formula & space group & theory & volume [Å³/atom] & expt. \\
\hline
RbVN$_{2}$ & I-42d & vdW-DF-cx & 17.0 & - \\
A15 Zr$_{3}$Au & - & GGA-PBEsol & 20.2 & volume = 20.64 Å³/atom (diffraction) \\
Ti3CrN4 & Cmmm & GGA-PBEsol & 9.0 & - \\
ordered Ba$_{2}$CaSn$_{0.5}$Ge$_{0.5}$Te$_{4}$ & C2/m & r²SCAN & 37.4 & - \\
CaPdTeO6 & P312 & SevenNet-l3i5 (machine-learned potential) & 13.6 & - \\
ordered Cs$_{0.5}$Rb$_{1.5}$NiBi$_{2}$ & Amm2 & PET-OMat-S+D3(BJ) (machine-learned potential) & 34.7 & - \\
RuSeTe & P2$_{1}$3 & PET-MAD-S 1.6 (machine-learned potential) & 20.1 & - \\
MgTiO3 & P-1 & r2SCAN+rVV10 & 14.0 & MgTiO3 (R-3): volume = 10.26 Å³/atom (diffraction) \\
Hf$_{2}$MoC$_{2}$N & Imm2 & TM & 11.4 & - \\
CuAgTlAlS4 & I-4 & LDA & 20.9 & - \\
Bi$_{5}$SbSe$_{3}$Te$_{6}$ & Cm & PET-OMAD-S+D3(BJ) (machine-learned potential) & 29.7 & - \\
perovskite rubidium copper trifluoride & I4/mcm & HSE & 15.1 & - \\